At the r2SCAN level, Ba3RuO6 (P21/c) shows a calculated density of 6.06 g/cm^3, a decomposition energy ΔEd (compound minus competing phases) of 57 meV per atom and an E_coh per atom of 5.21 eV per atom. At the HSE06 level, MoLuO4 (P2/c, no. 13) shows a computed minimum direct energy gap of 1.81 eV, a computed electronic band gap Eg with SOC included of 1.64 eV, a calculated density of 7.94 g/cm^3 and a decomposition energy ΔEd (compound minus competing phases) of 22 meV per atom. According to r2SCANh, zincblende CdS has a heat of formation of -0.84 eV per atom. In the lab, it shows a formation enthalpy of -148 kJ/mol (give or take 0.022, at 298 K, by oxide melt solution calorimetry). At the Boltzmann equation in the hybrid HSE06 level, Sn2TiO4 (P4_2/mbc, no. 135) (temperature: 300) shows a mean ratio of phonon linewidth to phonon frequency at 300 K from the Boltzmann equation with HSE06 force constants of 9.20 %. According to r2SCAN, the (100) surface of SrCaO4 (C2/m, no. 12) has an ionization potential of 5.32 eV. According to r2SCAN, Zr5AgPb3 (P63/mcm) (remark: the magnetic order is undecided) has a largest atomic magnetic moment of 0.04 μB, a magnetization of 0.02 T, a magnitude of the spin polarization at the Fermi level of 0.00 % and an energy gain of the FM state over the most stable alternative spin configuration of 0.0 meV per magnetic atom. At the r2SCAN level, the (10-1) surface of Ga3Cu7La2 (P2/m, no. 10) shows an E_surf of 1.20 J m⁻². According to Meep, on r2SCAN, MnGe2Te4 (R-3m, no. 166) has a wire grid polarizer contrast ratio at 365 nm of 34.8 dB and a transmittance of the wire-grid polariser at a wavelength of 365 nm of 64 %. According to phonons alone in r2SCAN, at 300 K, Ag3Sr2 (Cmcm, no. 63) has a r2SCAN electron mean free path at 300 K, including any spin-orbit correction of 12.6 nm and a phonon contribution to the electrical resistivity at 300 K at the r2SCAN level, with any spin-orbit coupling (SOC) correction included of 16.46 μΩ cm. At the r2SCAN+rVV10 level, Zr2CeGeO8 (I-42m, no. 121) shows a heat of formation of -3.29 eV per atom. According to HSE06, PdTlF6 (P-1, no. 2) has a computed band gap of 2.36 eV. According to r2SCAN, the (101) surface of NiCa3Li (Pnma, no. 62) (ISPIN = 1) has an E_surf of 0.47 J m⁻².